{"compound": "CdGeO3 ilmenite", "system": "carriers: electrons", "method": "PBEsol, with the gap widened to HSE06's", "optical dielectric constant ε∞ with the gap opened to match HSE06": 4.1, "static dielectric constant with the band gap corrected to the HSE06 value": 13.4}
{"compound": "TaSi2", "space_group": "I4/mmm", "method": "r2SCAN, for the best-conducting or the mean polarisation", "remark": "above a zero of ε1 at 1.40 eV that is too damped to count", "energy of the lowest-lying plasmon mode for the most conducting or the mean polarization [eV]": 20.82}
{"compound": "AgBiCdSe3", "space_group": "Imm2", "method": "r2SCAN+rVV10", "formation energy per atom [eV per atom]": -0.42}
{"compound": "ZnBe3Te4", "space_group": "I-42m", "method": "DD-r2SCANH with spin-orbit coupling", "DD-r2SCANH minimum direct gap minus fundamental gap [eV]": 0.00}
{"compound": "CsCl-type NiSi", "observed": "NiSi (Pnma): resistivity 10.5 μΩ cm (298 K)", "method": "DFT-PBEsol", "room-temperature resistivity [micro-ohm cm]": 19.7}
{"compound": "Pd4PtInSi", "space_group": "P4/mmm", "method": "DFT-r2SCAN", "mass density [g/cm^3]": 11.53, "E_coh per atom [eV per atom]": 4.76, "total DOS at the Fermi energy [per eV per atom]": 0.282}
{"compound": "Ba2Pd2Ag", "space_group": "Immm", "method": "the learned potential PET-MAD, at its own relaxed structure and not DFT's", "MLIP-relaxed volume [Å³/atom]": 26.31, "formation energy ΔEf with structures relaxed and evaluated by a machine-learned interatomic potential [eV per atom]": -0.575, "machine-learned force field energy above the hull of competing phases at MLFF-optimised geometries [meV atom⁻¹]": -17}
{"compound": "HfNb4MoSn2", "space_group": "P-4m2", "method": "linear response in PBEsol", "dimensionless e-ph coupling constant": 1.85}
{"compound": "Mg2PbP2", "space_group": "P-3m1", "system": "temperature: 300", "method": "Boltzmann equation in r2SCAN", "orientationally averaged κ_lat at 300 K from r2SCAN [W/mK]": 1.72, "lowest directional κL at 300 K (r2SCAN, phonon BTE) [W/mK]": 1.27, "lattice thermal conductivity anisotropy ratio κ_max/κ_min at 300 K (BTE, r2SCAN)": 1.54, "⟨Γ/ω⟩ (phonon BTE, r2SCAN, 300 K) [%]": 3.3, "wave-like tunneling fraction of the lattice thermal conductivity at 300 K from the Boltzmann transport equation with r2SCAN [%]": 8}
{"compound": "Ba2BiTaO6", "space_group": "R-3", "method": "an optimally tuned hybrid (PBE-based)", "tuned fraction of short-range exact exchange [%]": 21.9, "mean-square spread of the Wannier orbital chosen for optimal tuning [Å²]": 1.40}
{"compound": "BaCu2Ge2O7", "space_group": "Pnma", "method": "DFT-r2SCAN", "formation energy per atom [eV per atom]": -1.77}
{"compound": "L10 NiZn", "space_group": "P4/mmm", "observed": "volume 12.19 Å³/atom (diffraction)", "method": "BEEF-vdW", "volume [Å³/atom]": 12.3}